Computed values

## SnZrSi₂O₈ (space group P2/c), 2:2 superlattice
rigid-ion Morse (force field) results
polycrystalline shear modulus in the Voigt-Reuss-Hill approximation: 106.4 GPa
VRH-averaged elastic modulus E: 276.2 GPa
Voigt-Reuss-Hill Poisson ratio ν_VRH: 0.298
longitudinal wave speed cL in a polycrystal: 8.229 km s⁻¹
polycrystalline shear wave velocity: 4.412 km s⁻¹
Debye temperature derived from elastic moduli: 681.4 K

## CuLiSr₂P₂ (space group Pmm2), 2:2 superlattice
PET-OMat-S (machine-learned potential) results
polycrystalline shear modulus in the Voigt-Reuss-Hill approximation: 36.21 GPa
VRH-averaged elastic modulus E: 87.61 GPa
Voigt-Reuss-Hill Poisson ratio ν_VRH: 0.210
longitudinal wave speed cL in a polycrystal: 5.018 km s⁻¹
polycrystalline shear wave velocity: 3.041 km s⁻¹
Debye temperature derived from elastic moduli: 358.5 K

## Al₂Rh (space group Fm-3m)
DFT (r2SCAN) results
E_f: -0.73 eV atom⁻¹

## Ni₄Co₂MoMn (space group P4/mmm), 1:1 superlattice
PBEsol+DMFT results
max. long-lived d moment (PM state): 3.381 Bohr magnetons
maximum equal-time d-shell moment: 3.572 Bohr magnetons

## FeZnNa₂F₆ (space group C2/m), 1:1 superlattice
WC results
total magnetic moment per atom: 0.40 μ_B/atom

## TiN (space group P-62m)
rSCAN results
computed band-gap energy: 0.00 eV
experiment: TiN (phase not stated): band gap 0 eV (metallic, no gap)

## MoVSe₂Te₂ (space group P3m1)
r2SCAN+rVV10 results
average volume per atom: 23.2 Å^3/atom

## AlNiCoTa (space group F-43m), 1:1 superlattice
PBEsol+SOC results
electronic density of states near the Fermi level (within about 0.4 eV): 0.877 states/eV per atom

## SnTiO₄ (space group P2/c), 1:1 superlattice
DFT-PBEsol results
median optical transition energy: 6.154 eV

## Ti2Cu3 (space group I4/mmm)
DFT (r2SCAN) results
total magnetic moment per atom: 0.26 μ_B/atom

## Ru3AsP (space group P3m1), 3 + 3 superlattice
DFT-PBEsol results
E_f: -0.29 eV atom⁻¹

## RbGaS2 (space group Ama2)
PET-OMat-S (machine-learned potential) results
average volume per atom: 33.6 Å^3/atom
experiment: RbGaS2 (C2/c): volume 26.01 Å³/atom (293 K, diffraction)

## A-gadolinia
DFT-PBEsol results
maximum atom-resolved spin moment: 6.778 Bohr magnetons

## InGaSe3 (space group R3m)
HSE06+D3(BJ) results
computed band-gap energy: 1.20 eV

## GaAlFe₂Cr₄ (space group Pmmm), 1:1 superlattice
DFT (r2SCAN) results
electronic density of states near the Fermi level (within about 0.4 eV): 0.723 states/eV per atom

## Pt₆CoFe (space group R-3m), 2:2 superlattice
DFT-PBEsol results
compression modulus: 259 GPa

## L12 NbCo3 (space group Pm-3m)
hybrid DFT (HSE06) results
computed band-gap energy: 0.00 eV

## ZrSeHI, nanosheet, 2L, θ = 180°, Se atop H
rev-vdW-DF2 results
remark: doubtful
ionization energy: 3.25 eV

## BiNiRhSrSb (space group Pma2), 2:2 superlattice
DFT (r2SCAN) results
D_calc: 8.649 g cm⁻³
⟨dNN⟩: 2.753 Å
unit cell dimension a: 6.412 Å
cell length b: 10.39 Å
lattice parameter c: 6.688 Å
avg. distance from Sb to its 4 NNs: 2.582 Å

## TiZrHf₂C₂Si₂ (space group P1), 2:2 superlattice
DFT (r2SCAN) results
D_calc: 8.066 g cm⁻³
⟨dNN⟩: 2.247 Å
unit cell dimension a: 4.915 Å
cell length b: 6.594 Å
lattice parameter c: 7.406 Å
avg. distance from Ti to its 2 NNs: 2.169 Å

## V5Cu (space group P4/mmm)
vdW-DF2 results
electronic density of states near the Fermi level (within about 0.4 eV): 1.303 states/eV per atom

## ZnPbSbF (space group P4/nmm)
AM05 results
electronic density of states near the Fermi level (within about 0.4 eV): 0.176 states/eV per atom

## lutetium oxybromide (LuOBr), nanosheet, parallel bilayer, Br-on-Lu stacking
r2SCAN+D3(BJ) results
binding energy per unit area between the two layers: 0.250 J/m²

## NbSeS (space group P3m1), 3:3 superlattice
r2SCAN+D3(BJ) results
average volume per atom: 21.0 Å^3/atom